Computed values

compound; symmetry; case; functional; remark; calculated energy gap [eV]; measured
Y2InGaO6; P-6m2; at 8 GPa; HSE06@PBE; -; 4.18; -
gamma-TiAl; P4/mmm; at 9 GPa; DFT (PBEsol); -; 0.00; TiAl (phase not stated) at ambient pressure: band gap = 0 eV (metallic, no gap)
stannite-type Cu2ZnSnSe4; -; (001) in-plane biaxial strain of -0.8%; r2SCAN meta-GGA; -; 0.00; unstrained Cu2ZnSnSe4 (kesterite, I-4): band gap = 1.0 eV (approximate value)
SnZrO3; Pm-3m, #221; -; DFT (PBEsol); -; 1.67; -
rock-salt CaSe; -; -; DFT (PBE); -; 2.08; band gap = 3.85 eV (NaCl type, single crystal, 2 K, indirect, X conduction band to Gamma valence band)
YLi2B2C; I4/mmm, #139; -; r2SCAN meta-GGA; -; 0.00; -
BN; F-43m; +2.4% uniaxial strain along [110]; HSE06 hybrid DFT; -; 5.54; unstrained BN (zincblende, F-43m): band gap = 6.17 eV
CuSn8Sb; C222, #21; at the lattice parameters of AuSn8Sb; r2SCAN meta-GGA; -; 0.00; -
BC2N; P222_1, #17; (010) in-plane biaxial strain of -1.6%; DFT (PBE); -; 2.15; unstrained BC2N (phase not stated): band gap = 2.0 eV
ordered Cd0.5Zn0.5Se; P-4m2, #115; -; DFT (PBEsol); -; 0.70; Cd0.5Zn0.5Se (alloy, F-43m): band gap = 2.1 eV (experimental value quoted from Adachi's 2009 compilation)
TlAlF4; P4/mmm, #123; +1.5% uniaxial strain parallel to [001]; RPBE; -; 4.32; -
Cs2HgTe; Fm-3m, #225; -; GW (G₀W₀@LDA); -; 2.67; -
W7Ta; C2/m, #12; -; DFT-LDA; -; 0.00; -
Cu2GaAl2; P3m1, #156; -; LDA (VWN); -; 0.00; -
MgPtAs2; R3m, #160; -; MS2; -; 0.00; -
GaY3N4; Pm, #6; -; DFT (PBE); -; 1.22; -
rutile-type ZrO2; -; -; r2SCAN meta-GGA; -; 4.21; ZrO2 (P21/c): band gap = 5.5 eV
Li2CuIn; Fm-3m; -; r2SCAN meta-GGA; -; 0.00; -
TiSiC2; P3m1, #156; biaxially strained by +2.4% in the (0001) plane, cell otherwise fixed; GLLB-SC; -; 2.21; -
CsRbGeI6; F-43m; -; HSE06 hybrid DFT; -; 0.00; -
ordered Hf0.5Zr0.5N; P-6m2, #187; (11-20) in-plane biaxial strain of +1.5%; DFT (PBE); -; 0.00; -
Ru4Ni4Ge3Si5; Pm, #6; -; RPBE; -; 0.00; -
ordered Ge1.5Si1.5N4; R-3m, #166; ε = +2.4% along [0001], all other strain components zero; HSE06@PBE; -; 3.63; -
PdSeS; Pca2_1, #29; (010) in-plane biaxial strain of -1.5%; r2SCAN meta-GGA; -; 0.19; unstrained PdSeS (PdS2 type): band gap = 0.65 eV
RuMn2Pd; P4/mmm, #123; -; DFT (PBEsol); -; 0.00; -
TaNb2W4Al; P4/mmm, #123; -; r2SCAN meta-GGA; -; 0.00; -
Sn6S5Se; P-3m1; on the lattice of Pb6S5Se; HSEsol; doubtful: the step to a band edge, which was taken from another method's bands, may not hold here; 0.00; -
CdZn2S3; P3m1; +1.5% uniaxial strain along [11-20]; HSE06@PBE; -; 2.34; -
MgZnSn4O10; Amm2, #38; -; DFT-LDA; -; 1.37; -
CsGeClI2; P4/mmm, #123; -; revPBE; -; 0.29; -
TiGe; F-43m; -; revTPSS; -; 0.15; -
vacancy-ordered double perovskite Rb2SnCl6; -; -; HSE06@PBE; -; 3.80; optical gap = 4.42 eV (powder, diffuse reflectance)